Computed values

GeTe2 [I-42d, tetragonal] | HSEsol | calculated least direct gap: 1.65 eV | density: 5.42 g/cm³ | energy above competing phases: 27 meV/atom
LiYF4 [Cmcm, orthorhombic] | r2SCAN0 | calculated least direct gap: 11.25 eV | density: 3.97 g/cm³ | energy above competing phases: 88 meV/atom; vs measured: LiYF4 (scheelite, I41/a): band gap 10.3 eV (single crystal), density 3.99 g/cm³
LiMgF3 [C2/m, monoclinic] | r2SCAN0 | calculated least direct gap: 11.32 eV | density: 2.84 g/cm³ | energy above competing phases: 59 meV/atom
Li2CrMn3As3 [C2/m, monoclinic] | r²SCAN | calculated least direct gap: 0.57 eV
CuZn(OH)4 [P21, monoclinic] | r2SCAN+rVV10 | calculated least direct gap: 1.84 eV
RbNbOCl4 [P4, tetragonal] | HSE | calculated least direct gap: 3.89 eV
lanarkite-type Pb2MoO5 | HSE | calculated least direct gap: 4.07 eV
RbLuW2O8 [R-3, rhombohedral] | HSE | calculated least direct gap: 6.59 eV | density: 5.14 g/cm³ | energy above competing phases: 37 meV/atom
Rb2SbCl6 [C2/m, monoclinic] | HSE | calculated least direct gap: 1.02 eV
CsZnGaF6 [Imma, orthorhombic] | HSE | calculated least direct gap: 6.49 eV | density: 4.51 g/cm³ | energy above competing phases: -34 meV/atom
Na4AgWO6 [C2/m] | r²SCAN | calculated least direct gap: 0.92 eV
SrCuSF [Cmcm, orthorhombic] | HSE | calculated least direct gap: 2.16 eV; vs measured: SrCuSF (P4/nmm): band gap 3.1 eV
NaMnP [P4/nmm, tetragonal] | r²SCAN | calculated least direct gap: 1.34 eV
Al3O4Cl [R-3, rhombohedral] | HSE | calculated least direct gap: 5.64 eV
AgVO3 [Pbcm, orthorhombic] | GGA-PBE | calculated least direct gap: 1.91 eV
YBiO4 [P2/c, monoclinic] | HSE | calculated least direct gap: 2.22 eV
InAl3Se5 [R32] | HSEsol | calculated least direct gap: 2.00 eV | density: 4.19 g/cm³ | energy above competing phases: 49 meV/atom
RbTlPbS2 [P21/m] | HSE | calculated least direct gap: 1.60 eV
Tl3InF6 [Fm-3m] | HSE | calculated least direct gap: 3.94 eV | density: 6.67 g/cm³ | energy above competing phases: 45 meV/atom
Mg2BeP2 [I-42d, tetragonal] | HSE | calculated least direct gap: 0.63 eV | density: 2.50 g/cm³
Cr2ClF5 [Pmn21, orthorhombic] | r2SCAN+U | calculated least direct gap: 2.94 eV
BaCa5O6 [C2/m, monoclinic] | HSE | calculated least direct gap: 4.83 eV | density: 3.99 g/cm³ | energy above competing phases: 68 meV/atom
KInS2 [I-42d, tetragonal] | HSEsol | calculated least direct gap: 2.95 eV | density: 3.21 g/cm³ | energy above competing phases: 34 meV/atom
K2Mn3CuP3 [Ama2, orthorhombic] | r²SCAN | calculated least direct gap: 0.56 eV
ordered CsIn0.5Al0.5F3 [Fm-3m, cubic] | HSE | calculated least direct gap: 5.74 eV
Na2ZnSiSe4 [I-4, tetragonal] | HSE | calculated least direct gap: 3.26 eV
LiCdI3 [R3m] | HSE | calculated least direct gap: 3.01 eV
Rb2LiYBr6 elpasolite [Fm-3m] | HSE | calculated least direct gap: 5.31 eV
CuI [P3m1, trigonal] | HSE | calculated least direct gap: 2.96 eV; vs measured: CuI (sphalerite, F-43m): band gap 3.06 eV (298 K)
In2HfI6 [P21/c] | HSE | calculated least direct gap: 2.29 eV
Zn2NBr [I-42d, tetragonal] | HSE | calculated least direct gap: 2.99 eV; vs measured: Zn2NBr (Pna21): band gap 3.28 eV
Rb2KP [P63/mmc, hexagonal] | HSE | calculated least direct gap: 0.73 eV | density: 2.59 g/cm³